| Crystal | Symmetry | Functional | Cell parameter a [angstrom] | b [angstrom] | Cell length c [angstrom] | D_calc [g cm⁻³] | Mean nearest-neighbour (NN) spacing [angstrom] | Smallest interatomic separation [angstrom] | expt. |
|---|---|---|---|---|---|---|---|---|---|
| CrB-type calcium monosilicide | Cmcm | DFT-PBEsol | 4.473 | 10.65 | 3.862 | 2.461 | 2.739 | 2.430 | a = 4.59, b = 10.795, c = 3.91 Å (diffraction, on the paper's own axes), density 2.39 g/cm³ (orthorhombic, 298 K) |